DFT results

## MgCd2Te3 in Cc
MACE-MPA-0 (machine-learned potential) results
mean atomic volume: 36.1 Å³/atom

## Ga5Al2P3Sb4 in R3m
PBEsol results
mean atomic volume: 24.9 Å³/atom

## HfPd2In in P4/mmm
optB88-vdW results
mean atomic volume: 18.6 Å³/atom

## MnFeHfSi2 in I-4m2
r²SCAN results
remark: doubtful
mean atomic volume: 14.1 Å³/atom

## Ba2SrAl2SnS9 in P-3m1
N12 results
mean atomic volume: 21.9 Å³/atom

## C18H12Br4 in P-1
HSE06+D3(BJ) results
remark: doubtful: the cell isn't fully relaxed
mean atomic volume: 12.7 Å³/atom

## Li3AgLu4Se8 in P-3m1
PET-OMAD-S (machine-learned potential) results
mean atomic volume: 21.7 Å³/atom

## Bi3InS6 in R-3m, R-3m atomic arrangement with 17% mixed pairs
PET-OMat-S+D3(BJ) (machine-learned potential) results
mean atomic volume: 24.6 Å³/atom

## Sr3BiO6 in R-3, under uniaxial strain of -0.5% in the [0001] direction
MACE-MPA-0 (machine-learned potential) results
mean atomic volume: 17.2 Å³/atom

## TaMoW2Co8 in P3m1
HISS+SOC results
mean atomic volume: 11.7 Å³/atom

## NiGaSe2 in Pmn21
MACE-MPA-0 (machine-learned potential) results
mean atomic volume: 21.3 Å³/atom

## Hf3Sn2 in P4/mbm
r²SCAN results
mean atomic volume: 22.0 Å³/atom

## Ca2LaPt2PdGa3 in Amm2, P = 9 GPa
HSE12 results
mean atomic volume: 18.9 Å³/atom

## MnAl6Sn2 in P-62m
LDA results
mean atomic volume: 17.6 Å³/atom

## WIrO4 in Cmmm, ε_biax = +1% in the (100) plane
r²SCAN results
mean atomic volume: 11.3 Å³/atom

## Ta2Se3 in P21/m, -3% biaxial strain in the (001) plane
PBEsol results
mean atomic volume: 18.7 Å³/atom

## HfTiGe2O8 in Imm2
r²SCAN results
mean atomic volume: 10.4 Å³/atom

## In3GaAl2Sb6 in Cm, Cm order with 67% unlike pairs
PBEsol results
mean atomic volume: 31.7 Å³/atom

## HfTa2CrC3 in R3m
PBEsol results
mean atomic volume: 11.6 Å³/atom

## V5Mo3 in P4/mmm
PET-OMAD-S (machine-learned potential) results
mean atomic volume: 13.8 Å³/atom

## PdV2AsTe in P21/m
r²SCAN results
mean atomic volume: 18.3 Å³/atom

## CsK3S2 in Fmmm
r²SCAN results
mean atomic volume: 37.0 Å³/atom

## δ-WC, ε_biax = +0.75% in the (11-20) plane
PET-MAD-S 1.6 (machine-learned potential) results
mean atomic volume: 10.6 Å³/atom
measured: unstrained WC (P-6m2): volume 10.38 Å³/atom (300 K, diffraction)

## chalcopyrite ZnSiAs2, under uniaxial strain of +3.6% in the [001] direction
PET-MAD-S 1.6 (machine-learned potential) results
mean atomic volume: 21.8 Å³/atom